With SOGGA, we obtain for ErSeF (No. 129) (keeping the ErSF lattice) a N(E) within ~0.2 eV of E<sub>F</sub> of 2.182 states/eV per atom, a spin polarization near the Fermi level of -90.77 % and a largest local spin magnetic moment μ<sub>spin</sub> of 2.681 μ_B.
With r2SCAN+D3(BJ)-ATM, we obtain for Ba2LaRuO6 (No. 2) (pressurized to 4 GPa) (remark: not the ground state) a net spin moment of 0.3 μ_B/atom.
With r2SCAN+SOC, we obtain for intermetallic Hf<sub>3</sub>NbRu<sub>2</sub>Zn<sub>2</sub> (No. 107) a N(E) within ~0.4 eV of E<sub>F</sub> of 0.635 states/eV per atom and a mixing energy relative to Hf<sub>2</sub>RuZn and Nb<sub>2</sub>RuZn in the P4/mmm structure of 22.77 meV per atom.
Calculations on cesium lead tribromide (No. 167) (under biaxial strain of -3% in the (0001) plane) with ωB97X yield a mean atomic volume of 41 Å³ per atom. When unstrained CsPbBr3 (Pnma) is measured, the volume is 39.66 Å³/atom (293 K, diffraction).
With HSE06, we obtain for intermetallic HfFe<sub>5</sub> (No. 216) (2.5 GPa) (remark: without LO-TO splitting) a highest Γ-point phonon frequency of 398 cm-1.
Calculations on NbN<sub>2</sub>F<sub>4</sub> (No. 2) with LDA (remark: doubtful: it includes the strain energy of another functional's geometry) yield an enthalpy of formation of -2.1 eV atom⁻¹.
Calculations on intermetallic Ru<sub>3</sub>Ir (No. 187) with HSE06 yield a computed energy band gap of 0.0 eV.
With r2SCAN, we obtain for calcium iridium carbide (Ca<sub>3</sub>IrC<sub>4</sub>) (No. 12) a mean bond length between the Ir site and its 2 nearest neighbours of 1.960 Å.
Calculations on In<sub>2</sub>GaTeSe<sub>2</sub> (No. 156) with HSE06+D3(BJ) yield a computed lowest direct band-gap energy E<sub>dir</sub> of 0.811 eV.
With PBEsol, we obtain for zinc cadmium oxide (Zn<sub>3</sub>CdO<sub>8</sub>) (No. 148) a conduction-band effective mass of 1.38 m_e.
Calculations on SnGeN<sub>2</sub> (No. 194) with SCAN yield a N(E) within ~0.2 eV of E<sub>F</sub> of 0.070 states/eV per atom.
With HSE12, we obtain for La<sub>3</sub>Sb<sub>2</sub>Te (No. 164) a N(E) within ~0.2 eV of E<sub>F</sub> of 0.286 states/eV per atom.
Calculations on Sr2ZnCd3Ga2Si2 (C2) with SG4 yield a N(E) within ~0.2 eV of E<sub>F</sub> of 0.242 states/eV per atom.
With AM05, we obtain for Au2MgSiSe2Te2 (C2) a conduction-band effective mass of 0.44 m_e.
Calculations on La2Co4B2SiGe (Amm2) with PET-OMat-S (machine-learned potential) yield a transverse elastic wave velocity in the polycrystal of 3.086 km s⁻¹ and a Debye temperature from elastic constants of 412.2 K.
With rVV10, we obtain for silver tricyanomethanide (No. 46) a mean atomic volume of 15 Å³ per atom.